Computed values

AlGa₃N₂P₂ (Amm2, #38); r²SCAN+D3(BJ)-ATM; theoretical band-gap energy: 0.00 eV
VNiC (P-62m); SevenNet-l3i5 (machine-learned potential) (remark: doubtful: it relaxed to a cell whose proportions differ from the given one's by over 8%; without LO-TO splitting); top zone-centre optical mode: 439 cm^-1
Hf₂O₇Ra₂Sr (I4/mmm, #139); HISS+SOC; theoretical band-gap energy: 5.66 eV
MoNi2 (Fd-3m); EAM (force field) (remark: without LO-TO splitting); top zone-centre optical mode: 410 cm^-1
ordered Mg₀.₄Hg₀.₆Te (I-4m2, #119); r2SCAN meta-GGA; lowest zone-center optical phonon frequency (negative if imaginary): 18.88 cm^-1
Mo₃S₅Se (P3m1, #156); rVV10 (remark: without LO-TO splitting); top zone-centre optical mode: 442 cm^-1
O₂Sc₂Se (P-3m1, #164), uniaxial strain ∥ [0001]: -3%, transverse dimensions constant; HSE06 hybrid DFT; theoretical band-gap energy: 2.39 eV
Mn₂MoO₆ (P-31m, #162); PBEsol+U; theoretical band-gap energy: 0.00 eV
Mg2Cu3S4Te (R3m); MACE-MPA-0 (machine-learned potential); lowest zone-center optical phonon frequency (negative if imaginary): 20.38 cm^-1
AgRu₅W₂ (Amm2, #38); HSE06 hybrid DFT; D(E) averaged from about 0.2 eV below to about 0.2 eV above EF: 0.459 states/eV per atom
V2In (I4/mmm); vdW-DF3-opt1 (remark: without LO-TO splitting); top zone-centre optical mode: 296 cm^-1
Zr2Ni4ZnAl (P-3m1); r2SCAN meta-GGA; e-ph resistivity at 300 K (I ∥ ab): 24.24 uOhm cm; phonon contribution to the c-axis resistivity at 300 K: 27.02 uOhm cm; EPC constant λ: 0.441; electron MFP at 300 K: 4.640 nm
Mg2PtRhCu4 (I4/mmm); HSE06 hybrid DFT; volume per atom: 13.7 Å³/atom
AuInLaPt (R3m, #160); r2SCAN meta-GGA; D(E) averaged from about 0.2 eV below to about 0.2 eV above EF: 0.534 states/eV per atom; average band velocity magnitude at EF: 6.049 10⁵ m/s; Drude plasma energy ħω_p averaged over directions: 5.237 eV; Drude ħω_p (ab-plane component): 5.817 eV; c-axis Drude plasma frequency: 3.824 eV; ⟨ρλ⟩ (orientational average): 13.31 10⁻¹⁶ Ω m²
P₂RhRuSr (I-4m2, #119); SevenNet-l3i5 (machine-learned potential) (remark: without LO-TO splitting); top zone-centre optical mode: 376 cm^-1
AlNTaTi (P-6m2, #187); DFT (PBEsol); volume per atom: 13.3 Å³/atom
AgCu2I4 (P-42m), +1.2% biaxial strain in the (001) plane; DFT (PBEsol); volume per atom: 30.9 Å³/atom
LuScNb2O8 (I-4m2), on the lattice of LuScV2O8; HSE06 hybrid DFT; lowest zone-center optical phonon frequency (negative if imaginary): -84.34 cm^-1
Br₄OTlW (C2/m, #12), +1.6% isotropic strain within the (100) plane; rVV10; D(E) averaged from about 0.2 eV below to about 0.2 eV above EF: 0.916 states/eV per atom; direction-averaged in-plane stress σip (positive for tension): 2.028 GPa
DyO₈V₂Y (I-4m2, #119); HISS; theoretical band-gap energy: 4.92 eV
Al₃As₄Sb (P3m1, #156); GFN1-xTB (tight binding); volume per atom: 23.2 Å³/atom
CsCu₄RbS₈V₂ (Pm, #6); DFT (PBEsol) (remark: doubtful); static relative permittivity: 9.0
ZrCoBi (F-43m); PET-MAD-S 1.6 (machine-learned potential); mean κ_lat (T = 300 K): 15.36 W/m-K; isotropic average of the lattice thermal conductivity tensor at 300 K in the absence of isotopic disorder: 15.62 W/m-K; vs experimental value: thermal conductivity = 9 W/(m K) (polycrystal, 295 K, less the electrons' part)
TiNb2AlC2 (P3m1); DFT (PBEsol); bulk elastic modulus: 196 GPa
Cu₂S₄V (P-42m, #111); r²SCAN+D3(BJ) (remark: without LO-TO splitting); top zone-centre optical mode: 474 cm^-1
COS (R3m, #160), P = 3 GPa; rVV10; volume per atom: 16.7 Å³/atom
GeInSb₂ (R-3m, #166); DFT-LDA; D(E) averaged from about 0.2 eV below to about 0.2 eV above EF: 0.533 states/eV per atom; average band velocity magnitude at EF: 9.755 10⁵ m/s
MnO₈Sn₂Ti (Immm, #71); r²SCAN+rVV10; magnetization M: 0.25 μB per atom
PdSbSr (P-6m2, #187); rev-vdW-DF2; D(E) averaged from about 0.2 eV below to about 0.2 eV above EF: 0.522 states/eV per atom; average band velocity magnitude at EF: 5.736 10⁵ m/s
SrNiSiN (P4/nmm); DFT (PBEsol); room-temperature resistivity: 41.2 uOhm cm
YGaAlN3 (P63mc); DFT (PBEsol); theoretical Eg (direct): 2.221 eV
Hf2InN (P63/mmc), +1% biaxial strain in the (11-20) plane; optB88-vdW; D(E) averaged from about 0.2 eV below to about 0.2 eV above EF: 0.366 states/eV per atom